Q: What does PET-OMat-S (machine-learned potential) give for ScY₂N₂ [Cm]?
A: The bulk modulus B is 98 GPa.

Task: estimate the rVV10 result for ZnBiI [Cmcm] (+1.6% uniaxial strain along [001]).
Answer: strain energy 0.861 meV per atom and tension-positive uniaxial stress 0.466 GPa

Task: estimate the HSE06+D3(BJ) result for silver tetrachloroaurate (AgAuCl₄) [C2/c] ((001) biaxial strain, ε = -2%) (remark: without LO-TO splitting).
Answer: ω_max(Γ) 369 cm^-1

Q: What does DFT (PBEsol) give for PbIn₂BaO₆ [R-3] (remark: doubtful)?
A: The directionally averaged hole effective mass (harmonic mean) is 1.858 m_e.

Q: What does r2SCAN+D3(BJ) give for ordered Sr₀.₅Ca₀.₅Bi₂O₄ [Cm]?
A: The volume is 17.4 Å³/atom.

Q: What does r2SCAN meta-GGA give for Al₃PtRhRu [Amm2] (+3% biaxial strain parallel to (001), zero out-of-plane strain)?
A: The lowest optical-branch frequency at the BZ center (negative for an imaginary mode) is 97.79 cm^-1.

Q: What does PBEsol+SOC give for HgMn₃S₂Te₂ [P3m1] (remark: not the ground state)?
A: The DOS near EF (about ±0.2 eV) is 0.399 states/eV per atom, the largest single-site spin moment (m_max) is 4.367 μ_B and the magnitude of the largest atomic orbital magnetic moment is 0.032 μ_B.

Task: estimate the HSEsol result for Zn₃PbTeSSe₂ [Cm].
Answer: calculated band-gap energy 1.77 eV

Task: estimate the HSE06 hybrid DFT result for Al2NP [P-4m2] (remark: doubtful: the average over energy may be far from the value at the Fermi level itself, and can even change the other way).
Answer: DOS near EF (about ±0.2 eV) 0.056 states/eV per atom

Q: What does DFT (PBEsol) give for Au₉Pt₂Li [P-3m1]?
A: The lowest optical-branch frequency at the BZ center (negative for an imaginary mode) is 43.33 cm^-1.

Experiment gives TaS2 (2H, P63/mmc) a highest zone-centre phonon of 400 cm⁻¹ (Raman spectroscopy).
Task: estimate the optB88-vdW result for 3R-tantalum(IV) sulfide (remark: without LO-TO splitting).
Answer: ω_max(Γ) 398 cm^-1

Q: What does DFT-LDA give for Ir₆WNb [P-6m2]?
A: The DOS near EF (about ±0.2 eV) is 0.448 states/eV per atom.

Q: What does DFT (PBEsol) give for Li2ScO6Cl [R-3]?
A: The bulk modulus B is 140 GPa.

Q: What does HSE06 hybrid DFT give for NbSrNO₂ [I4cm] (-1% [110] uniaxial strain)?
A: The unit-cell parameter a is 5.535 angstrom, the cell length c is 8.698 angstrom, the density ρ is 5.648 g/cm^3, the mean NN distance is 2.033 angstrom, the shortest Nb–neighbor distance in the first coordination shell is 1.805 angstrom and the maximum distance from Nb to its first-shell neighbors is 2.023 angstrom.

Task: estimate the DFT (PBEsol) result for K₂CsBr₃ [P-3m1].
Answer: CBM effective mass 0.37 m_e

Q: What does SevenNet-l3i5 (machine-learned potential) give for NiCoGeSi₃ [R3m] (+1.6% [0001] uniaxial strain, lateral dimensions fixed) (remark: without LO-TO splitting)?
A: The ω_max(Γ) is 342 cm^-1.

Task: estimate the r2SCAN meta-GGA result for ordered Mg₀.₅Hg₀.₅S₀.₂₅Se₀.₇₅ [P3m1].
Answer: lowest optical-branch frequency at the BZ center (negative for an imaginary mode) 18.06 cm^-1

Q: What does HSE06 hybrid DFT give for NbAl5 [Amm2]?
A: The volume is 16.3 Å³/atom.

Task: estimate the DFT-LDA result for MgCd3S4 [R3m].
Answer: volume 23.5 Å³/atom

Q: What does r2SCAN+SOC give for In₂ZnZr₃ [P4/mmm]?
A: The calculated band-gap energy is 0.00 eV.

Task: estimate the PET-OMat-S+D3(BJ) (machine-learned potential) result for IrCaCsH₆ [F-43m] (remark: without LO-TO splitting).
Answer: ω_max(Γ) 1991 cm^-1

Task: estimate the DFT (PBEsol) result for niobium monoxide (NbO) [Pm-3m] (+1% [111] uniaxial strain).
Answer: out-of-plane (c-axis) ρλ product 10.29 10⁻¹⁶ Ω m², strain energy 1.130 meV per atom and tension-positive uniaxial stress 2.976 GPa

Task: estimate the HSE03 result for LiCd2GaS4 [I-42m].
Answer: CBM effective mass 0.23 m_e

Q: What does r2SCAN meta-GGA give for ZnAl3 [I4/mmm]?
A: The DOS near EF (about ±0.2 eV) is 0.350 states/eV per atom, the Fermi-surface average of vF is 14.82 10⁵ m/s, the VRH shear modulus G is 34.23 GPa, the VRH-averaged elastic modulus E is 91.09 GPa, the stiffness matrix element C11 is 131.6 GPa and the stiffness matrix element C12 is 73.82 GPa.